Simulation summary

Sc2TiAlC (space group P4/mmm) was studied in r²SCAN+SOC, where its calculated band gap equals 0.00 eV.

AlPO4 (space group Cmmm) (on the lattice of AlAsO4) was studied in LAK, where its calculated band gap equals 2.48 eV. When unstrained AlPO4 (phase not stated) is measured, the optical gap is 8.1 eV.

Within DD-r²SCANH, GeBiTe3 (space group R-3) (+4.5% uniaxial strain along [1-100], other dimensions held) is found to have a calculated band gap of 0.76 eV.

Within DFT-HSE06, ZrCu2Ge2 (space group I4/mmm) is found to have a calculated band gap of 0.00 eV.

In4AlAs4Sb (space group R3m) was studied in AM05, where its calculated band gap equals 0.00 eV.

Within DFT-HSE06, GaBNSb (space group P3m1) (+2.4% biaxial strain in the (0001) plane) is found to have a calculated band gap of 0.00 eV.

Within DFT-HSE06, Cu4TiTe4 (space group I-42m) (-0.75% uniaxial strain along [110]) is found to have a calculated band gap of 1.55 eV.

ordered ZnS0.25Se0.5Te0.25 (space group P-4m2) was studied in MN12-SX, where its calculated band gap equals 2.06 eV.

BeAl2Te4 (space group I-4) was studied in DD-RSH-CAM, where its calculated band gap equals 2.63 eV.

ordered CdS0.5Se0.25Te0.25 (space group P3m1) was studied in revTPSS (remark: doubtful: the gap is so narrow that the bands may be crossed or inverted), where its calculated band gap equals 0.14 eV.

Within AM05, Hf2BiN (space group P63/mmc) is found to have a calculated band gap of 0.00 eV.

AlF3 (space group Pm-3m) was studied in DD-r²SCANH, where its calculated band gap equals 14.73 eV. In the lab, AlF3 (R-3c) shows a band gap of 11.0 eV (approximate value).

ordered Hf0.25Zr0.5Ti0.25O2 (space group P-42m) (+1% biaxial strain in the (100) plane, other dimensions held) was studied in optPBE-vdW, where its calculated band gap equals 3.28 eV.

Y4Rh3Pd (space group P4/mmm) was studied in DFT (LDA), where its calculated band gap equals 0.00 eV.

Within DFT-HSE06, TaIrRhZn (space group I-4m2) (+1.5% uniaxial strain along [001]) is found to have a calculated band gap of 0.00 eV.

Within vdW-DF-C09, Mg2ZnN2 (space group I4/mmm) is found to have a calculated band gap of 0.37 eV.

Within DFT-r2SCAN, ordered Ba0.5Sr1.5MgAs2 (space group Cm) (+1.5% uniaxial strain along [001], other dimensions held) is found to have a calculated band gap of 1.42 eV.

Ta2O5 (space group C2/m) (at 6 GPa) was studied in MS2, where its calculated band gap equals 2.31 eV. Experimentally, Ta2O5 (Amm2) at ambient pressure has a band gap of 4.0 eV (powder, diffuse reflectance).

BaMgZrSe4 (space group P4/nbm) (+2.4% biaxial strain in the (001) plane, other dimensions held) was studied in DFT-r2SCAN, where its calculated band gap equals 2.86 eV.

Rb2TeS2 (space group Cmc21) (+2% biaxial strain in the (001) plane) was studied in DFT-HSE06, where its calculated band gap equals 1.95 eV.

MgMoN2 (space group P63/mmc) (+2% uniaxial strain along [0001], other dimensions held) was studied in DFT-HSE06, where its calculated band gap equals 1.43 eV.

CoAu2CuSn2 (space group Immm) (+1.5% uniaxial strain along [100]) was studied in TASK (remark: not the ground state), where its calculated band gap equals 0.00 eV.

Within DFT-r2SCAN, Sc5InAlN7 (space group R3m) is found to have a calculated band gap of 0.93 eV.

CsCaBr3 (space group P4/mbm) was studied in optB88-vdW, where its calculated band gap equals 4.46 eV.

perovskite RbCaH3 was studied in QSGW, where its calculated band gap equals 6.98 eV.

Within mBJ, HfGeO4 (space group Cmmm) (+3% biaxial strain in the (001) plane) is found to have a calculated band gap of 3.34 eV.

Within r²SCAN+rVV10, PdZn3N (space group Pm-3m) is found to have a calculated band gap of 0.00 eV.

Within DFT-r2SCAN, CuIn2AsSe2 (space group I-4m2) (on the lattice of CuIn2AsTe2) is found to have a calculated band gap of 0.00 eV.

Ca2MgS3 (space group P-3m1) was studied in DFT-PBEsol, where its calculated band gap equals 2.33 eV.

Within GW (G0W0@HSE06), InAl7N5As2P (space group Pm) is found to have a calculated band gap of 1.13 eV.

Within DFT-HSE06, GaIn4As3Bi2 (space group R3m) is found to have a calculated band gap of 0.00 eV.

Within HSE12s, GeSn5C2 (space group R3m) is found to have a calculated band gap of 0.00 eV.